According to LDA, FeMg2 [Cmcm, #63] has a computed energy band gap of 0.00 eV.
According to r2SCAN, HfV3 [Fm-3m] has a volumetric mass density of 9.002 g/cc, a mean nearest-neighbor separation of 2.708 angstrom, a lattice parameter along the a axis of 6.253 angstrom and a mean bond length between the Hf site and its 8 nearest neighbours of 2.708 angstrom.
According to PBEsol, Ti4Ru4C3N [I4mm, #107] has an average volume per atom of 11.2 Å^3/atom.
At the PBEsol level, SrRu3Ga2 [P6/mmm, #191] shows a second-order elastic constant C13 of 108.1 GPa, a second-order elastic constant C33 of 256.0 GPa, a second-order elastic constant C44 of 73.58 GPa, a maximum site-projected spin moment of 0.671 μ_B, a νH of 0.327 and a longitudinal wave speed cL in a polycrystal of 5.090 km s⁻¹.
When KYS2 (R-3m) is measured, the band gap is 4.01 eV (doped, band edge in photoluminescence excitation). At the r2SCAN level, KYS2 [P-3m1, #164] shows a computed energy band gap of 2.85 eV.
According to PBEsol, Mg4Sn3GeN8 [P1, #1] has a lowest optical-branch frequency at the BZ center (negative for an imaginary mode) of 114.9 cm⁻¹, an ε∞ (isotropic average) of 5.871 and an orientationally averaged refractive index in the long-wavelength limit of 2.423.
According to SG4, Al4As3Sb [P3m1] has an average volume per atom of 24.2 Å^3/atom.
According to HSE06+D3(BJ), InGaBi2S2 [Cm, #8] has a computed minimum direct band gap of 0.758 eV, a hole effective mass (harmonic mean over directions) of 0.200 m0, a Hill-averaged shear modulus GH of 14.55 GPa, a Hill-averaged Young's modulus of 36.82 GPa and a νH of 0.266.
At the MACE-MPA-0 (machine-learned potential) level, Cd2SnSiP4 [I-42m, #121] (lattice parameters set to Cd2SnSiAs4 values) (remark: without LO-TO splitting) shows an ω_max(Γ) of 323 cm⁻¹.
According to HSE06, TiMo2Ga9 [Fmmm, #69] (remark: without LO-TO splitting) has an ω_max(Γ) of 290 cm⁻¹.
According to LDA, Ti6Sn2O [Fm-3m, #225] has a density of electronic states g(E) within roughly 0.2 eV on either side of the Fermi level of 1.310 states/eV per atom.
At the LDA level, MgCuGa [I4mm, #107] (lattice parameters set to MgPdGa values) shows a density of electronic states g(E) within roughly 0.2 eV on either side of the Fermi level of 0.334 states/eV per atom and a ⟨vF⟩ of 9.369 10⁵ m/s.
At the PBEsol level, TiNb3CN3 [Pm-3m] (remark: doubtful) shows a density of electronic states g(E) within roughly 0.2 eV on either side of the Fermi level of 0.478 states/eV per atom.
At the r2SCAN level, MgHgGe2As4 [I-4, #82] shows a lowest optical-branch frequency at the BZ center (negative for an imaginary mode) of 42.08 cm⁻¹.
In experiments on CsH (Fm-3m), the band gap is 4.4 eV (at zero pressure). At the RS-DDH level, CsH [P63/mmc] shows a computed energy band gap of 4.36 eV.
According to BLYP, Mo2CrMn3 [R-3m, #166] (+1% (0001) biaxial strain, out-of-plane dimension fixed) has a density of electronic states g(E) within roughly 0.2 eV on either side of the Fermi level of 1.569 states/eV per atom, an E(ε) − E(0) of 4.081 meV per atom and an average in-plane stress (tensile positive) of 5.193 GPa.
At the MGGAC level, Se2S [C2, #5] ((010)-plane biaxial strain: -0.5%) shows a computed minimum direct band gap of 2.766 eV.
According to PBEsol, Li2CdSnS3Se [Cm, #8] has a ΔEf of -0.84 eV atom⁻¹.
At the AM05 level, PdCu7 [Fm-3m, #225] shows an average volume per atom of 11.8 Å^3/atom.
According to LDA, HfZr2Se3Te3 [P3m1, #156] (at 4.5 gigapascals) has a density of electronic states g(E) within roughly 0.2 eV on either side of the Fermi level of 0.283 states/eV per atom.
At the PBEsol level, K2GaScO4 [P2/m] shows a static k value of 16.1.
At the PBEsol level, CdGaAsSe [R3m] (on the lattice of CdGaAsS) (remark: without LO-TO splitting) shows an ω_max(Γ) of 269 cm⁻¹.
At the SG4 level, LaScC [Pmmn, #59] shows a density of electronic states g(E) within roughly 0.2 eV on either side of the Fermi level of 1.090 states/eV per atom.
According to r2SCAN+rVV10, HgGa4P4Te [R3m, #160] ((0001)-plane biaxial strain: -2.4%) has an average volume per atom of 21.6 Å^3/atom.
At the PBEsol level, Hf2WAl3 [R-3m] shows a density of electronic states g(E) within roughly 0.2 eV on either side of the Fermi level of 0.654 states/eV per atom.
According to PBEsol, Zn3PI3 [Pm] (-3.6% uniaxial strain along [100], other dimensions held) has a static k value of 9.3.
At the r2SCAN+D3(BJ)+SOC level, TiHfS2Se2 [P-3m1, #164] (at 6 gigapascals) shows a density of electronic states g(E) within roughly 0.2 eV on either side of the Fermi level of 0.148 states/eV per atom.
According to PBEsol, Ti2Al [Immm] has a ρ(300 K) of 24.2 μΩ cm.
According to r2SCAN, AuNi2Zn [I-4m2, #119] has a ΔEf of -0.06 eV atom⁻¹.
According to mBEEF, CaLaGaSi [Amm2, #38] (remark: doubtful: it includes the strain energy of another functional's geometry) has a ΔEf of -0.63 eV atom⁻¹.
At the EAM (force field) level, Fe2Pd4CuPt [Cmmm] shows a Hill-averaged shear modulus GH of 57.38 GPa, a Hill-averaged Young's modulus of 155.4 GPa, a highest phonon frequency at q = 0 for the cell used in the calculation of 242.8 cm⁻¹, an enthalpy of mixing ΔH_mix from the I4/mmm end members FePd2Cu and FePd2Pt of -3.880 meV per atom, a νH of 0.355 and a longitudinal wave speed cL in a polycrystal of 4.577 km s⁻¹.
According to PBEsol, FrOsF6 [R-3m] (remark: without LO-TO splitting) has an ω_max(Γ) of 663 cm⁻¹.